PET-OMat-S (machine-learned potential) predicts that Co4 Ta1 W1 (F-43m) has a volume of 12 Å³ per atom.
DFT-PBE predicts that NbPdSi2 (P21/m) (at 6 GPa) has a density of states within about 0.2 eV of the Fermi level of 0.388 states/eV per atom.
DFT-HSE06 gives CuAu-ordered GaAlN2 (P-4m2) (+3% biaxial strain in the (110) plane, other dimensions held) a calculated smallest direct gap of 3.609 eV.
PET-MAD-S 1.6 (machine-learned potential) predicts that ZrO2 (P42/nmc) (+1% uniaxial strain along [001]) has a volume of 11 Å³ per atom. In experiments on unstrained ZrO2 (P42/nmc), the volume is 11.16 Å³/atom (diffraction).
GLLB-SC predicts that a two-dimensional (2D) nanosheet of O1 Pb1 (-2.4% in-plane uniaxial strain perpendicular to the shortest lattice vector) has a mean electron mass of 0.42 electron masses.
SevenNet-l3i5 (machine-learned potential) predicts that MgZnSn2O6 (R3) (remark: without LO-TO splitting) has a top optical phonon of 597 cm⁻¹.
DFT (LDA) gives C1 Si3 (P-4m2) (+1.2% isotropic strain within the (001) plane) (remark: without LO-TO splitting) a top optical phonon of 626 cm⁻¹.
PW91 predicts that a two-dimensional (2D) nanosheet of ordered SnS1.25Se0.75 (ΔL/L0 = +1% along the in-plane direction orthogonal to a shortest lattice vector, other dimensions clamped) has a calculated band gap of 1.1 eV.
PET-MAD-S 1.6+D3(BJ) (machine-learned potential) predicts that Mo3 S7 Se1 W1 (P3m1) (-1.5% uniaxial deformation along [1-100]) has a volume of 18 Å³ per atom.
DFT-PBE gives ordered Rb0.5Li0.5Ge (Imm2) a calculated band gap of 0.5 eV.
DFT-r2SCAN gives Zr2Mo2C3Si (P63mc) (-2% uniaxial strain along [0001]) a lattice constant a of 3.225 Å, a lattice constant c of 22.69 Å, a density of 7.124 g/cm³, a mean distance to the nearest neighbour of 2.259 Å, a shortest distance from Si to its first shell of neighbours of 2.557 Å and a longest distance from Si to its first shell of neighbours of 2.787 Å.
DFT-r2SCAN predicts that CdZn3Te4 (P3m1) (+1% uniaxial strain along [0001]) has a calculated band gap of 1.3 eV.
MACE-MPA-0 (machine-learned potential) gives C2 Ge1 Mn6 Si1 (P4/mmm) (remark: without LO-TO splitting) a top optical phonon of 626 cm⁻¹.
DFT-PBE predicts that C2 Nb1 Ti1 (R-3m) has an energy of formation of -0.8 eV per atom.
PET-OMAD-S (machine-learned potential) predicts that Al1 B1 P1 Sb1 (R3m) has a bulk modulus of 87 GPa.
PET-OMat-S (machine-learned potential) predicts that a two-dimensional (2D) nanosheet of Cd1 Mo1 O6 Te1 (-3% in-plane uniaxial strain perpendicular to the shortest lattice vector) has an energy relative to the unstrained cell of 0.402 meV/atom and a uniaxial stress, positive in tension of -1.099 N/m.